Calculated properties

When LiTaIrAl in F-43m is calculated with GGA-PBEsol, the theoretical max. energy gap near EF is 0.414 eV and the theoretical E_LUMO − E_HOMO is 0.414 eV.

We ran mBJ on beta-tellurium monoiodide and found that its theoretical max. energy gap near EF is 1.068 eV and its theoretical E_LUMO − E_HOMO is 1.068 eV. As measured, it has a band gap of 0.78 eV (β, single crystal, thermal gap from conductivity, electrical conductivity vs temperature).

We ran HSE on a selenium-on-oxygen substitution (Se(O)) (4-fold site) in orthorhombic perovskite lanthanum indate (1 of 24 replaced) and found that its theoretical max. energy gap near EF is 3.691 eV and its theoretical E_LUMO − E_HOMO is 3.691 eV.

When Nb substituting for Si in CuSiO3 in Pmma (25% Nb) is calculated with r²SCAN+rVV10 (remark: not the ground state; doubtful), the theoretical max. energy gap near EF is 1.024 eV. Measurements on undoped CuSiO3 (dehydrated dioptase, R-3) find a band gap of 3.52 eV (powder, 300 K, UV-VIS reflectance).

When Pb substituting for Y in orthorhombic LaYO3 in Pnma (1 in 8) is calculated with r²SCAN+rVV10, the theoretical max. energy gap near EF is 2.171 eV and the theoretical E_LUMO − E_HOMO is 0.000 eV.

When neutral antimony on the phosphorus site (Sb(P)) in GaB4P4Sb in I-4, #82 (30-atom host supercell) is calculated with HSE, the theoretical max. energy gap near EF is 1.545 eV and the theoretical E_LUMO − E_HOMO is 1.545 eV.

We ran r²SCAN on neutral tellurium on the sulfur site (Te(S)) (site 4 of 4) in a sheet of MoW2S4Te2 (27-atom host supercell) and found that its theoretical max. energy gap near EF is 1.588 eV and its theoretical E_LUMO − E_HOMO is 1.588 eV.

When a neutral hydrogen vacancy (V(H)) (site 4 of 4) in AgCN4H4 in P-1, #2 (40-atom host supercell) is calculated with DD-RSH-CAM, the theoretical max. energy gap near EF is 4.475 eV, the theoretical E_LUMO − E_HOMO is 4.475 eV and the total magnetic moment per cell is 1 μ_B.

We ran TM on Cd7HgS7Se in R3m and found that its theoretical max. energy gap near EF is 0.348 eV and its theoretical E_LUMO − E_HOMO is 0.348 eV.

When Pb7STe6 in C2/m is calculated with rVV10, the theoretical max. energy gap near EF is 0.608 eV and the theoretical E_LUMO − E_HOMO is 0.608 eV.

When Ge2N2O in Cmc21 is calculated with B3LYP, the theoretical max. energy gap near EF is 4.716 eV and the theoretical E_LUMO − E_HOMO is 4.716 eV.

When a vanadium-on-chromium substitution in CrPO5 in Cc, #9 (1 of 4 replaced) is calculated with WC, the theoretical max. energy gap near EF is 0.867 eV and the theoretical E_LUMO − E_HOMO is 0.867 eV.

We ran HSE on an arsenic-on-phosphorus substitution (As(P)) (site 1 of 2) in BaGe7P12 in R-3, #148 (1 of 24 replaced) and found that its theoretical max. energy gap near EF is 1.591 eV and its theoretical E_LUMO − E_HOMO is 1.591 eV. In the lab, undoped BaGe7P12 (R-3) shows a band gap of 1.6 eV (powder, diffuse reflectance).

When a bromine-on-iodine substitution (Br(I)) (3-fold site) in Zr6CI12 in R-3, #148 (1 of 24 replaced) is calculated with HSE, the theoretical max. energy gap near EF is 1.197 eV and the theoretical E_LUMO − E_HOMO is 0.654 eV.

We ran HSEsol on Sb6Se2Te7 in P1 and found that its theoretical max. energy gap near EF is 0.265 eV and its theoretical E_LUMO − E_HOMO is 0.265 eV.

We ran HSEsol on Pb2KRbAs2 in P3m1, #156 and found that its theoretical max. energy gap near EF is 0.619 eV and its theoretical E_LUMO − E_HOMO is 0.619 eV.

When a magnesium-on-zinc substitution (Mg(Zn)) in Sr-hardystonite (strontium zinc silicate) (1 of 4 replaced) is calculated with GGA-PBEsol, the theoretical max. energy gap near EF is 4.073 eV and the theoretical E_LUMO − E_HOMO is 4.073 eV.

When Sn substituting for Al in CuAlBr4 in P-42c (1 in 4) is calculated with SCAN0, the theoretical max. energy gap near EF is 2.877 eV and the theoretical E_LUMO − E_HOMO is 0.000 eV. Experimentally, undoped CuAlBr4 (P-42c) has an optical gap of 4.39 eV (powder, diffuse reflectance onset).

We ran HSE12 on ZnSb2 in P43212, #96 and found that its theoretical max. energy gap near EF is 1.554 eV and its theoretical E_LUMO − E_HOMO is 1.554 eV.

When a boron-on-gallium substitution (B(Ga)) (next to 3 P and 1 Sb) in Al2Ga2P3Sb in Pm, #6 (1 of 8 replaced) is calculated with HSE, the theoretical max. energy gap near EF is 1.010 eV and the theoretical E_LUMO − E_HOMO is 1.010 eV.

When a tin-on-magnesium substitution (Sn(Mg)) in magnesium telluride in F-43m, #216 (1 of 27 replaced) is calculated with GW (G₀W₀@r²SCAN), the theoretical max. energy gap near EF is 2.257 eV and the theoretical E_LUMO − E_HOMO is 2.257 eV. Experiment gives undoped MgTe (F-43m) a band gap of 3.6 eV.

When a gallium-on-thallium substitution (Ga(Tl)) in TlLiSe2 in I-42d, #122 (1 of 8 replaced) is calculated with GGA-PBEsol, the theoretical max. energy gap near EF is 0.928 eV and the theoretical E_LUMO − E_HOMO is 0.928 eV.

We ran HSE06+D3(BJ) on Sn3Ti2S10 in P-3m1, #164 and found that its theoretical max. energy gap near EF is 1.124 eV and its theoretical E_LUMO − E_HOMO is 1.124 eV.

When S substituting for As (site 2 of 5) in Ga2Al4As5Sb in Cm (1 in 15) is calculated with GGA-PBEsol, the theoretical max. energy gap near EF is 0.861 eV and the theoretical E_LUMO − E_HOMO is 0.000 eV.

When a neutral F interstitial in NaInGe2O6 in C2/c (40-atom cell) is calculated with HSE, the theoretical max. energy gap near EF is 2.983 eV, the theoretical E_LUMO − E_HOMO is 2.983 eV, the total magnetic moment per cell is 1 μ_B and the highest spin moment of any atom is 0.775 μ_B.

When a carbon-on-nitrogen substitution (C(N)) (site 1 of 4) in ordered In0.25Al0.75N in P21, #4 (1 of 16 replaced) is calculated with HSE, the theoretical max. energy gap near EF is 1.871 eV, the theoretical E_LUMO − E_HOMO is 1.581 eV, the total magnetic moment per cell is 1 μ_B and the highest spin moment of any atom is 0.456 μ_B.

When a neutral Sb-on-In antisite (site 1 of 3) in In3Al3P5Sb in Cm (36-atom cell) is calculated with TASK, the theoretical max. energy gap near EF is 1.208 eV and the theoretical E_LUMO − E_HOMO is 1.208 eV.

We ran MGGAC on MgLiH3 in R-3, #148 and found that its theoretical max. energy gap near EF is 4.913 eV and its theoretical E_LUMO − E_HOMO is 4.913 eV.

When In2Zn3Ge3N8 in Pm, #6 is calculated with HSE, the theoretical max. energy gap near EF is 1.329 eV and the theoretical E_LUMO − E_HOMO is 1.329 eV.

When a lithium-on-magnesium substitution (Li(Mg)) in VMgI4 in R-3m, #166 (1 of 4 replaced) is calculated with DD-r²SCANH (remark: doubtful: the moment doesn't fit the electron count, so bands are partly filled on this k-mesh), the theoretical max. energy gap near EF is 4.340 eV, the theoretical E_LUMO − E_HOMO is 0.000 eV, the total magnetic moment per cell is 11.99 μ_B and the highest spin moment of any atom is 2.707 μ_B.

When a neutral strontium vacancy (V(Sr)) in strontium zirconate in C2/m, #12 (40-atom host supercell) is calculated with MS-B86bl (remark: doubtful: the moment doesn't fit the electron count, so bands are partly filled on this k-mesh), the theoretical max. energy gap near EF is 4.239 eV and the theoretical E_LUMO − E_HOMO is 0.000 eV.

When neutral calcium on the barium site (Ca(Ba)) (site 1 of 2) in ordered Ba0.75Ca0.25F2 in I4/mmm, #139 (24-atom host supercell) is calculated with HSE, the theoretical max. energy gap near EF is 8.101 eV and the theoretical E_LUMO − E_HOMO is 8.101 eV.